First-principles data

Crystal & Space group & Case & Functional & Result & observed \\
\hline
perovskite potassium zinc fluoride & - & +2.4% biaxial strain in (110), no Poisson relaxation & r2SCAN & calculated electronic band gap 4.69 eV & - \\
ordered Ta$_{0.4}$Nb$_{0.6}$ & I4/mmm & cell parameters taken from Ta$_{2}$Mo$_{3}$ & HSEsol & density of states N(E) averaged over approximately E$_{F}$ ± 0.2 eV 1.002 states/eV per atom & - \\
LiLa2RuO6 & C2/m & -3.6% biaxial strain in the (001) plane, other dimensions held & HLE16 & highest spin magnetic moment among all atomic sites 2.015 μB & unstrained LiLa2RuO6 (P21/c): ordered moment = 2.2 μB (powder, for Ru, neutron diffraction) \\
ordered AlP$_{0.5}$As$_{0.5}$ & P-4m2 & cell parameters taken from Ga$_{2}$PAs & r2SCAN & calculated electronic band gap 1.77 eV & - \\